At the MACE-MPA-0 (machine-learned potential) level, TaWAs₂ (space group Imm2) shows an energy of formation of -0.2 eV per atom.

According to RPA@r²SCAN, AuCu₅ (space group P-62m) has an energy of formation of 0.0 eV per atom.

According to DFT (r2SCAN), Pb₄CdTe₅ (space group Immm) has a theoretical band gap of 0.3 eV.

According to r²SCAN-L, W₂AlInO₈ (space group Cm) has a median energy of the optical transitions of 5.275 eV.

According to MACE-MPA-0 (machine-learned potential), TaTi₂ (space group Fd-3m) has a lowest optical phonon at the zone centre (negative if imaginary) of -78.85 cm⁻¹.

At the rVV10 level, NbCoSe₂ (space group P-4m2) ((001)-plane biaxial strain: +1.2%) shows a lattice constant a of 3.826 Å, a lattice constant c of 5.976 Å, a density of 5.879 g/cm³, a mean distance to the nearest neighbour of 2.548 Å, a shortest distance from Se to its first shell of neighbours of 2.548 Å and a longest distance from Se to its first shell of neighbours of 2.548 Å.

According to MS2, Hf3ZrP4 (space group P3m1) has a density of states within about 0.2 eV of the Fermi level of 0.265 states/eV per atom.

At the DFT (r2SCAN) level, bilayer nickelate La₃Ni₂O₆ ((001)-plane biaxial strain: -2.4%) shows a lattice constant a of 3.837 Å, a lattice constant c of 19.83 Å, a density of 7.166 g/cm³, a mean distance to the nearest neighbour of 2.126 Å, a shortest distance from La to its first shell of neighbours of 2.332 Å and a longest distance from La to its first shell of neighbours of 2.539 Å. Experiment gives unstrained La3Ni2O6 (I4/mmm) a = 3.969, c = 19.315 Å (298 K, diffraction).

At the SevenNet-l3i5 (machine-learned potential) level, Mg9Te2SeC9 (space group P-62m) shows a volume of 16 Å³ per atom.

At the r²SCAN0 level, TlPbCl₃ (space group Pnma) shows a theoretical smallest direct gap of 4.913 eV.

At the vdW-DF-C09 level, CrPd₂Ag₆ (space group C2/m) shows a net moment of 0.4 μB per atom.

At the DFT (r2SCAN) level, Zn₄Ga₂N (space group I4₁/amd) shows an energy of formation of 0.2 eV per atom.

According to DFT (PBEsol), Ba₃Sc₂Bi₄ (space group C2/m) ((100)-plane biaxial strain: -0.75%) has a volume of 37 Å³ per atom.

According to DFT (r2SCAN), TiRuPt₂Si₅ (space group P3m1) has a density of 7.882 g/cm³, a mean distance to the nearest neighbour of 2.460 Å, a lattice constant a of 4.004 Å, a lattice constant c of 10.31 Å and a mean distance from the Pt site to its 8 nearest neighbours of 2.515 Å.

According to r²SCAN+SOC, Y2Zr2Se3S3 (space group Pm) (remark: doubtful) has a density of states within about 0.2 eV of the Fermi level of 0.267 states/eV per atom.

According to DFT (PBEsol), Mn₃Fe₂Ni₂ (space group Imm2) (5 GPa) (remark: doubtful) has a net moment of 0.3 μB per atom.

According to r²SCAN+D3(BJ), VReSe₄ (space group Cm) (4 GPa) has a density of states within about 0.2 eV of the Fermi level of 0.334 states/eV per atom.

At the DFT (r2SCAN) level, MnOs6Ga (space group P-6m2) shows a theoretical band gap of 0.0 eV.

At the PET-OMat-S (machine-learned potential) level, Y₂Mn₃CoGa₄ (space group P-4m2) (remark: not the ground state) shows an elastic constant C44 of 47.40 GPa and a Poisson's ratio (Hill average) of 0.331.

According to DFT (r2SCAN), IrGe (space group Pnma) (+3.6% shear deformation between [100] and [001]) has a mean distance to the nearest neighbour of 2.472 Å, a shortest distance from Ge to its first shell of neighbours of 2.460 Å and a longest distance from Ge to its first shell of neighbours of 2.630 Å.

At the PET-OMAD-S (machine-learned potential) level, Al7PN2Sb4 (space group R3m) (remark: without LO-TO splitting) shows a top optical phonon of 706 cm⁻¹.

At the DFT (PBEsol) level, NbPdSi (space group Pnma) ((010)-plane biaxial strain: -2.4%) (remark: doubtful: the average over energy may be far from the value at the Fermi level itself, and can even change the other way) shows a density of states within about 0.4 eV of the Fermi level of 0.570 states/eV per atom.

According to optPBE-vdW, SnY₄S₇ (space group P-3m1) has a volume of 26 Å³ per atom.

According to PET-OMat-S (machine-learned potential), Ru₅Ni₂Si₂Ge₂ (space group P3m1) has a bulk modulus of 202 GPa.